DFT results

Crystal & Space group & Case & Method & Remark & Result & experimental value \\
\hline
Cu₂CoAl₃ intermetallic & P4/mmm, no. 123 & - & PBEsol & - & ΔHf -0.4 eV/atom & - \\
ordered SnHgSe₀.₅Te₁.₅ & Cmmm, no. 65 & - & PET-OMAD-S (machine-learned potential) & - & Hill-averaged shear modulus GH 18.39 GPa; aggregate Young's modulus Y (VRH) 49.02 GPa; νH 0.333; polycrystalline P-wave velocity 2.983 km/s; polycrystalline transverse sound velocity 1.493 km/s; Debye temperature from elastic constants 164.8 K & - \\
Sr₄CuAuBi₂ intermetallic & P4/mmm, no. 123 & - & optB88-vdW & - & Hill-averaged shear modulus GH 21.20 GPa; aggregate Young's modulus Y (VRH) 53.30 GPa; second-order elastic constant C11 64.02 GPa; second-order elastic constant C12 30.13 GPa; second-order elastic constant C13 15.87 GPa; second-order elastic constant C33 76.93 GPa & - \\
C₁₀H₈N₂ & P2₁/c, no. 14 & under 1.5 GPa & LDA & - & computed direct band gap 2.936 eV & - \\
magnesium zirconium nitride (MgZr₄N₅) & Immm, no. 71 & biaxially strained by +1.5% in the (001) plane & HSE06 & - & computed band gap Eg 0.0 eV & - \\
mercury platinum fluoride (HgPtF₆) & R3̄, no. 148 & - & PBEsol & doubtful & reflectivity at 589 nm 14.44 %; refractive index n (λ = 589 nm) 2.222; 589 nm extinction coefficient 0.084; refractive index n (λ = 193 nm) 1.529; 193 nm extinction coefficient 1.339 & - \\
Ba5Pt2Sn & I4/mcm & - & r2SCAN & - & theoretical density 6.695 g cm⁻³; ⟨dNN⟩ 3.269 Å; unit cell dimension a 8.608 Å; length of lattice vector c 16.01 Å; average first-shell bond length around the Ba site 3.552 Å & - \\
IrCu4Ag4 & I4/mmm & - & PET-OMat-S (machine-learned potential) & - & Hill-averaged shear modulus GH 37.21 GPa; aggregate Young's modulus Y (VRH) 101.8 GPa; second-order elastic constant C11 200.3 GPa; second-order elastic constant C12 75.66 GPa; second-order elastic constant C13 108.8 GPa; second-order elastic constant C33 169.4 GPa & - \\
rubidium barium chloride (RbBaCl₃) & R3̄, no. 148 & in the RbPbCl₃ lattice & r2SCAN & - & computed band gap Eg 6.0 eV & - \\
C7H5P & Pc & on the lattice of C7H5As & rVV10 & - & Hill-averaged shear modulus GH 3.17 GPa; aggregate Young's modulus Y (VRH) 8.25 GPa; νH 0.299 & - \\
Ti7Mn2 & C2/m & - & OFR2 & - & mean atomic volume 15 Å³ per atom & - \\
barium strontium bromide (Ba₂SrBr₆) & P6̄2m, no. 189 & - & PBEsol & - & bulk modulus 34 GPa & - \\
Ta3Nb2C5 & Immm & +2.25% biaxial strain in the (010) plane, other dimensions held & HSE06 & - & computed band gap Eg 0.0 eV & - \\
Mg5CdS2Se4 & P1 & - & revM11 & - & computed band gap Eg 8.1 eV & - \\
La2GeCl2 & R-3m & - & HSE06+D3(BJ) & doubtful: it includes the strain energy of another functional's geometry & ΔHf -1.9 eV/atom & - \\
LaNiGeN & P4/nmm & - & r2SCAN & - & unit cell dimension a 3.849 Å; length of lattice vector c 8.645 Å; theoretical density 7.371 g cm⁻³; ⟨dNN⟩ 2.150 Å & - \\
sodium iridium sulfide (NaIrS₂) & P3̄m1, no. 164 & - & HSE06 & - & unit cell dimension a 3.625 Å; length of lattice vector c 6.293 Å; theoretical density 6.477 g cm⁻³; ⟨dNN⟩ 2.516 Å & - \\
Ag₇Tl intermetallic & Fm3̄m, no. 225 & - & N12-SX & - & computed band gap Eg 0.0 eV & - \\
MgTaCo₂ intermetallic & Fm3̄m, no. 225 & - & MN12-SX & - & mean density of states in a window of roughly ±0.2 eV centred on EF 0.215 states/eV per atom; spin polarization near the Fermi level 96.65 %; maximum spin magnetic moment on a single atom 1.291 Bohr magnetons & - \\
YAgGa intermetallic & C2/m, no. 12 & - & r2SCAN & - & Debye temperature from elastic constants 300.5 K & - \\
silver cadmium gallium sulfide (AgCd₂GaS₄) & Pmn2₁, no. 31 & - & PBEsol & - & mean atomic volume 23 Å³ per atom & volume 23.30 Å³/atom (293 K, diffraction) \\
silver sodium chloride (AgNa₄Cl₅) & Immm, no. 71 & - & LDA & - & ΔHf -1.7 eV/atom & - \\
Fe4Pt6CoNi & P4/mmm & at 6 GPa & PBEsol & - & magnetization M 1.3 μ_B/atom & - \\
TiTa5Al2 & P-4m2 & - & vdW-DF2 & - & mean atomic volume 18 Å³ per atom & - \\
hexagonal zinc selenide & - & - & SOGGA11 & - & computed band gap Eg 1.8 eV & band gap 2.79 eV (wurtzite, 300 K, direct, light polarized normal to c, photoconductivity) \\
4H-tin disulfide & P6₃mc, no. 186 & uniaxial [112̄0] strain of -1% & PBEsol+D3 & - & computed band gap Eg 1.3 eV & unstrained SnS2 (4-layer polytype, P63mc): band gap 2.22 eV (optical absorption) \\
ordered In₀.₅Ga₀.₅Se₀.₈₇₅Te₀.₁₂₅ & P3m1, no. 156 & - & rev-vdW-DF2 & - & mean atomic volume 28 Å³ per atom & - \\
MgBeMn4Se6 & P3m1 & - & SevenNet-0 (machine-learned potential) & without LO-TO splitting & ω_max(Γ) 473 cm^-1 & - \\
scandium yttrium gallium nitride (Sc₆YGaN₈) & C2, no. 5 & - & r2SCAN & - & ΔHf -1.9 eV/atom & - \\
UPd₂Ga₂ intermetallic & I4/mmm, no. 139 & - & PBEsol & - & mean atomic volume 18 Å³ per atom & - \\
ordered Ba₀.₂₅Sr₀.₇₅TiO₃ & Amm2, no. 38 & - & r2SCAN & - & ΔHf -3.5 eV/atom & - \\
calcium magnesium tin phosphide (CaMgSn₂P₄) & I4̄, no. 82 & - & r2SCAN & - & harmonic average of the effective mass of holes over crystal directions 0.432 m0 & - \\